| compound | symmetry | case | measured | functional | remark | result |
|---|---|---|---|---|---|---|
| rhombohedral ScWN<sub>3</sub> | R3c, no. 161 | interstitial copper (Cu<sub>i</sub>) | - | r²SCAN | - | relaxation volume Ω<sub>rel</sub> of an interstitial copper atom 13.8 Å³; change in the cell's net magnetic moment due to a single copper interstitial 0.00 μ_B |
| SrMg2Cu9 | P63/mmc | - | - | r²SCAN | - | rigidity modulus 43 GPa; Young's modulus (Y) 112 GPa |
| K8Pb3SnCl16 | C2/m | - | - | r2SCAN+rVV10 | - | E<sub>f</sub> -1.91 eV atom⁻¹ |
| AcCu3 | P63/mmc | - | - | r²SCAN | - | magnetic moment 0.00 Bohr magnetons per atom |
| monoclinic InIr<sub>2</sub>O<sub>6</sub> | P2<sub>1</sub>/m, no. 11 | interstitial helium (He<sub>i</sub>) | - | r²SCAN | - | binding energy (BE) of one additional He atom -1.22 eV; relaxation volume Ω<sub>rel</sub> of an interstitial helium atom 4.0 Å³; change in the cell's net magnetic moment due to a single helium interstitial 0.00 μ_B |
| orthorhombic TmAlS<sub>3</sub> | Ama2, no. 40 | - | - | HSE06+D3 | 4f levels left out | computed direct band gap 3.22 eV; computed band-gap energy (incl. SOC) 3.20 eV |
| tetragonal AgCuAl<sub>2</sub>Te<sub>4</sub> | I-4, no. 82 | - | - | r²SCAN | - | magnetic moment 0.00 Bohr magnetons per atom |
| orthorhombic Nd<sub>2</sub>S<sub>3</sub> | - | (013) face | - | band alignment (HSE06, as a correction to r2SCAN+rVV10) | about 1.7 eV less on a face of like energy | HSE06 driving force for photocatalytic H₂ evolution at pH 7 0.02 eV |
| tetragonal ordered LiIn<sub>0.5</sub>Al<sub>0.5</sub>Te<sub>2</sub> | I-4, no. 82 | - | - | r2SCAN+rVV10 | - | computed band gap 2.11 eV |
| monoclinic Rb<sub>3</sub>BAs<sub>2</sub> | C2/c, no. 15 | - | density = 3.334 g/cm³ (monoclinic, single crystal, X-ray density) | r²SCAN | - | ρ<sub>calc</sub> 3.31 g/cm³; formation energy ΔE<sub>cp</sub> relative to the most competing phases -57 meV atom⁻¹; cohesion energy 2.87 eV atom⁻¹ |
| monoclinic LaAg(IO<sub>3</sub>)<sub>4</sub> | Cc, no. 9 | - | - | r2SCAN+rVV10 | - | magnetic moment 0.00 Bohr magnetons per atom |
| hexagonal Er<sub>3</sub>GeN<sub>2</sub> | P6<sub>3</sub>/mmc, no. 194 | (21-30) face | - | r²SCAN | - | surface energy 1.48 J/m² |
| orthorhombic MgCd<sub>2</sub>Se<sub>3</sub> | Imm2, no. 44 | neutral selenium monovacancy (V<sub>Se</sub>) | - | r2SCAN+rVV10 | - | net moment change per monovacancy (ΔM<sub>vac</sub>) 0.00 μ_B |
| tetragonal Sr<sub>2</sub>GaTaO<sub>6</sub> | I4/m, no. 87 | - | - | evGW0 from r2SCAN | - | minimum direct band gap (evGW0) 6.63 eV |
| trigonal ordered Mg<sub>0.8</sub>Cd<sub>0.2</sub>Te | P3m1, no. 156 | substitutional yttrium impurity at the cadmium site (Y<sub>Cd</sub>) | - | r2SCAN+rVV10, against HSE06's band edges | - | donor CTL below the CB minimum 0.20 eV; acceptor ionization energy 2.30 eV; min(E<sub>T</sub> − E<sub>V</sub>, E<sub>C</sub> − E<sub>T</sub>) for the deepest defect level 0.20 eV |
| tetragonal LiNiVO<sub>4</sub> | P4<sub>3</sub>22, no. 95 | - | - | HSE06 | - | computed band gap 4.20 eV |
| tetragonal Sm<sub>2</sub>O<sub>2</sub>Te | I4/mmm, no. 139 | start: r²SCAN | - | GW (G0W0 from r2SCAN) | 4f levels left out | computed band gap 2.77 eV |
| In7V8WO32 | C2/m | - | - | r²SCAN | - | ρ<sub>calc</sub> 4.89 g/cm³; formation energy ΔE<sub>cp</sub> relative to the most competing phases 45 meV atom⁻¹; cohesion energy 5.45 eV atom⁻¹ |
| Y2AlGe | Amm2 | - | - | r²SCAN | - | incompressibility 77 GPa |
| Er₂AsBr₂ | P3̄m1, no. 164 | - | - | r2SCAN+rVV10 | - | volume per atom 26.9 Å3/atom |
| triclinic ordered Mg<sub>3</sub>Ga<sub>0.125</sub>Al<sub>1.875</sub>N<sub>4</sub> | P1, no. 1 | - | - | r2SCANh | - | computed band gap 4.11 eV |
| Mg24Zn4Ni3SnO32 | I4/mmm | - | - | r2SCAN+U | - | E<sub>f</sub> -2.59 eV atom⁻¹ |
| cubic HfNb<sub>2</sub>Mo | Fm-3m, no. 225 | - | - | r²SCAN | - | incompressibility 173 GPa |
| triclinic V<sub>6</sub>O<sub>11</sub> | P-1, no. 2 | (103) face | - | r2SCAN+U+rVV10 | - | surface energy 1.04 J/m² |
| orthorhombic SrPrCuSe<sub>3</sub> | Pnma, no. 62 | - | - | r2SCAN+rVV10 | - | volume per atom 25.6 Å3/atom |
| full-Heusler LiIrGa<sub>2</sub> | - | - | volume = 13.53 Å³/atom (diffraction) | r²SCAN | - | volume per atom 13.7 Å3/atom |
| K3SbSeS3 | R3c | - | - | r²SCAN | - | E<sub>f</sub> -1.06 eV atom⁻¹ |
| Ga2ZrO5 | Cmcm | - | - | a search for hops corrected in HSE06 (with a learned potential, which alone relaxed some or all structures) | here with no correction for the supercell's size | HSE06-calculated migration energy E<sub>m</sub> of Cu_i along the easiest route 0.691 eV |
| MgCdZn2Te4 | I-4 | (110) surface | - | r²SCAN | - | surface energy 0.32 J/m² |
| monoclinic Cu<sub>2</sub>CdSiSe<sub>3</sub>S | Cm, no. 8 | (111) face | - | r2SCAN+rVV10 | - | surface energy 0.60 J/m² |
| orthorhombic La<sub>3</sub>Ni<sub>4</sub>Si<sub>4</sub> | Immm, no. 71 | (015) face, no spin | - | r²SCAN | - | surface energy 1.23 J/m² |
| tetragonal LiSr<sub>4</sub>Si<sub>4</sub>N<sub>8</sub>F | P4nc, no. 104 | - | - | r2SCAN+U ΔSCF, scaled to measurement | - | estimated lowest 4f→5d absorption energy of Ce³⁺ 2.76 eV |